Q: What does ωB97X give for SrOBr (C2/m)?
A: The theoretical smallest direct gap is 10.18 eV.

Q: What does r2SCAN+D3(BJ)-ATM give for Be2Zn2TeSe3 (Pm) (remark: doubtful: it includes the strain energy of another functional's geometry)?
A: The heat of formation is -0.7 eV per atom.

Task: estimate the BLYP result for Pb2WO5 (C2/c) (remark: doubtful: it includes the strain energy of another functional's geometry).
Answer: heat of formation -1.8 eV per atom

Q: What does optB88-vdW give for WV3N4 (Pmm2) (on the lattice of WMo3N4)?
A: The D(E) averaged from about 0.2 eV below to about 0.2 eV above E_F is 0.449 states/eV per atom.

Q: What does PBEsol give for Sn2Ge3Se2Te2S (Cm)?
A: The heat of formation is -0.2 eV per atom.

Q: What does WC give for MgHgZnSe3 (Cm)?
A: The theoretical smallest direct gap is 0.626 eV.

Q: What does TASK give for NaAgCdSiTe4 (I-4)?
A: The m_e* is 0.21 mₑ.

Q: What does PET-OMat-S (machine-learned potential) give for VW (Fd-3m) (+0.75% biaxial strain in the (111) plane)?
A: The softest optical mode frequency at q = 0 (negative if unstable) is 176.6 cm⁻¹.

Task: estimate the r2SCAN result for SrZnGa2Sn (Imm2).
Answer: dimensionless electron–phonon coupling λ_el-ph 0.451 and electronic mean free path ℓ at room temperature 8.390 nm

Measurements on Nb2GeC (P63/mmc) find a band gap of 0 eV (a metal, no gap).
Q: What does vdW-DF2 give for Nb2GeC MAX phase (P63/mmc)?
A: The theoretical band gap is 0.0 eV.

Q: What does HSE06 give for Na4ZnAs2 (R-3m)?
A: The heat of formation is -0.5 eV per atom.

In experiments on unstrained BaZrO3 (cubic perovskite, Pm-3m), the highest zone-centre phonon is 516 cm⁻¹ (single crystal, infrared reflectivity with Kramers-Kronig analysis).
Task: estimate the r2SCAN result for BaZrO3 (I4/mcm) (+1.5% biaxial strain in the (001) plane) (remark: doubtful; without LO-TO splitting).
Answer: ω_max(Γ) 780 cm⁻¹

Task: estimate the HSE06 result for VIrSi (F-43m).
Answer: heat of formation -0.8 eV per atom

Q: What does r2SCAN give for LuO3 (Cmcm) (-2% biaxial strain in the (001) plane)?
A: The D(E) averaged from about 0.2 eV below to about 0.2 eV above E_F is 1.036 states/eV per atom, the E(ε) − E(0) is 3.736 meV per atom and the average of the two in-plane principal stresses (tension taken as positive) is -2.607 GPa.

Q: What does PBEsol give for KClF6 (R-3)?
A: The theoretical band gap is 3.4 eV.

Task: estimate the LDA result for Mg2Sc2Rh3 (R-3m) (remark: doubtful: it includes the strain energy of another functional's geometry).
Answer: heat of formation -0.7 eV per atom